Calculations on double perovskite tricalcium tungstate with r2SCAN+rVV10 yield a V/N of 12.7 A^3/atom. As measured, it has a volume of 12.91 Å³/atom (diffraction).

Calculations on rhombohedral bismuth telluride in R-3m with hybrid DFT (HSE06) (remark: without LO-TO splitting) yield a highest-frequency Γ mode without LO–TO splitting of 148 cm⁻¹. In the lab, it shows a highest zone-centre phonon of 134 cm⁻¹ (single crystal, 298 K, A1g Raman mode, bulk, Raman spectroscopy).

With revPBE+D3, we obtain for Pd2Ga in Pnma a ΔEf of -0.68 eV/atom. Measurements on it find a formation enthalpy of -193.2 kJ/mol (powder, direct synthesis calorimetry).

With r2SCAN+D3, we obtain for Na₂ZnGe₂Se₆ in I4/mcm a lattice constant a of 7.730 Å and a unit-cell parameter c of 18.708 Å. In the lab, Na2ZnGe2Se6 (I4/mcm) shows a = 7.757, c = 18.734 Å (293 K, diffraction).

With HSE06 with spin-orbit coupling, we obtain for Cd₄As₂I₃ in Pa-3 (structure relaxed with r2SCAN+rVV10) a theoretical direct gap Eg^dir of 2.19 eV.

Calculations on filled skutterudite CeOs₄P₁₂ with r2SCAN+rVV10 yield a bulk modulus B of 192 GPa. In the lab, it shows a bulk modulus of 150 GPa (filled skutterudite, LaFe4P12 type, x-ray diffraction).

Calculations on lanthanum oxybromide in P4/nmm with revPBE+D3 yield a lattice constant a of 4.138 Å and a unit-cell parameter c of 7.346 Å. In experiments on it, a = 4.159 Å (PbFCl type).

Calculations on AgBiP₂Se₆ in R-3 with r2SCAN+rVV10 yield a crystal cohesive energy of 3.14 eV/atom.

With B3LYP, we obtain for seligmannite PbCuAsS₃ a V/N of 25.9 A^3/atom. Experimentally, PbCuAsS3 (Pmn21) has a volume of 22.49 Å³/atom (diffraction).

With hybrid DFT (HSE06), we obtain for Ba₆Ge₂₅ clathrate a ΔEf of -0.28 eV/atom.

With DFT (PBEsol), we obtain for AgBiP₂S₆ in P-1 a lattice constant a of 6.348 Å, a unit-cell parameter c of 9.643 Å, a unit-cell parameter α of 93.32 degrees and a unit-cell parameter γ of 96.70 degrees. Experiment gives AgBiP2S6 (P-1) a = 6.383, b = 7.144, c = 9.537 Å (single crystal, 298 K, single-crystal X-ray diffraction, on the paper's own axes).

With MS2, we obtain for B1 niobium carbide a ΔEf of -0.56 eV/atom. As measured, it has a formation enthalpy of -33.7 kcal/mol, or -0.731 eV/atom (B1, 298 K).

Calculations on α-ThC2 in C2/c with PBE0 yield a ΔEf of -0.31 eV/atom. Experimentally, ThC2 (C2/c) has a formation enthalpy of -117.2 kJ/mol (monoclinic, 298 K).

With DFT (PBEsol), we obtain for beta-ferrous sulfate a ΔEf of -1.26 eV/atom. In experiments on FeSO4 (orthorhombic), the formation enthalpy is -928 kJ/mol.

With SCAN, we obtain for gamma-tin nitride a ΔEf of 0.15 eV/atom.

Calculations on cubic cesium hexabromostannate with optB86b-vdW yield a theoretical energy band gap of 1.08 eV.

Calculations on sulvanite copper niobium sulfide with PBE0 yield a lattice constant a of 5.561 Å. Measurements on it find a = 5.5 Å (294 K, diffraction).

Calculations on L21 Co₂TiSi with vdW-DF-cx yield a ΔEf of -0.70 eV/atom. Experimentally, it has a formation enthalpy of -245 kJ/mol (give or take 0.018, at 298 K, by direct synthesis calorimetry).

With QSGW, we obtain for LiSrBO₃ in P2₁/c (geometry optimized with r2SCAN) a theoretical direct gap Eg^dir of 9.48 eV.

With B3LYP, we obtain for Cu3PS4 in Pmn21 (on the r2SCAN structure) a theoretical energy band gap of 2.64 eV.

With MACE-MPA-0 (a learned potential that was trained on PBE), at its own relaxed structure and not DFT's, we obtain for Mo₅Ge₃ in P6₃/mcm a V/N of 15.1 A^3/atom.

With HSEsol, we obtain for rock-salt rubidium iodide an ωTO(Γ) of 74.3 cm⁻¹. When it is measured, the zone-centre TO phonon is 75 cm⁻¹ (infrared reflectivity oscillator fit).

Calculations on C15 ZrCr₂ in Fd-3m with DFT (PBEsol) yield a lattice constant a of 7.051 Å. Measurements on ZrCr2 (Fd-3m) find a = 7.19 Å (C15, baked, X-ray diffraction).

With AM05, we obtain for strontium peroxide in I4/mmm a V/N of 13.9 A^3/atom. When SrO2 (I4/mmm) is measured, the volume is 13.76 Å³/atom (diffraction).

Calculations on HfB2O5 in P21/c with r2SCAN0 yield a ΔEf of -3.12 eV/atom.

With vdW-DF2, we obtain for Ti3GeC2 in P63/mmc (remark: the same as without the splitting, since it is a metal in vdW-DF2) a highest phonon frequency as q → 0 including the nonanalytic term of 612 cm⁻¹.

With rev-vdW-DF2, we obtain for cubic GaV₄Se₈ a magnetization M of 0.38 μB/atom. In experiments on GaV4Se8 (rhombohedral distorted lacunar spinel, R3m), the saturation moment per atom is 0.06538 μB (1.8 K, SQUID magnetometry).

Calculations on RhPb in P6/mmm with BEEF-vdW yield a ΔEf of -0.04 eV/atom. In the lab, RhPb (P6/mmm) shows a formation enthalpy of -33 kJ/mol, or -0.171 eV/atom (high-temperature direct synthesis calorimetry).

With PBE0, we obtain for cubic rubidium hexabromostannate (structure relaxed with r2SCAN+rVV10) a theoretical energy band gap of 2.94 eV.

Calculations on V₅Ge₃ in I4/mcm with B3LYP (remark: in its own antiferromagnetic order) yield a magnetization M of 0.00 μB/atom.

Calculations on Ti₂CS in P6₃/mmc with HSEsol yield a ΔEf of -1.48 eV/atom.

Calculations on monazite lanthanum phosphate with B3LYP yield a theoretical direct gap Eg^dir of 7.57 eV. Measurements on LaPO4 (P21/c) find a band gap of 8.7 eV.